DFT results

## orthorhombic Al2 As1 Sb1 in Pmn2_1
DFT (PBEsol) results
remark: without LO-TO splitting
top optical phonon: 359 cm⁻¹

## PtCo2Al6 in Immm
PET-OMat-S (machine-learned potential) results
remark: without LO-TO splitting
top optical phonon: 333 cm⁻¹

## rutile germanium(IV) oxide in P4_2/mnm, at 3 GPa
DFT (PBEsol) results
remark: without LO-TO splitting
top optical phonon: 834 cm⁻¹
experiment: GeO2 (rutile-type, P42/mnm) at ambient pressure: highest zone-centre phonon = 873 cm⁻¹ (300 K, micro-Raman spectroscopy)

## tetragonal In1 N2 Sc1 in P4/mmm, at 6 GPa
DFT (PBE) results
remark: without LO-TO splitting
top optical phonon: 518 cm⁻¹

## monoclinic N5 Sc4 Y1 in C2/m
DFT (r2SCAN) results
remark: without LO-TO splitting
top optical phonon: 629 cm⁻¹

## rhombohedral C1 In2 Te1 in R3m, +2% biaxial strain in the (0001) plane, other dimensions held
DFT (PBE) results
remark: without LO-TO splitting
top optical phonon: 472 cm⁻¹

## hexagonal manganese monoselenide in P6_3/mmc, +0.5% uniaxial strain along [0001]
PET-OMat-S (machine-learned potential) results
remark: without LO-TO splitting
top optical phonon: 186 cm⁻¹

## monoclinic Nb1 O4 Sb1 in P2_1/c, started as P-1
DFT (r2SCAN) results
remark: without LO-TO splitting
top optical phonon: 893 cm⁻¹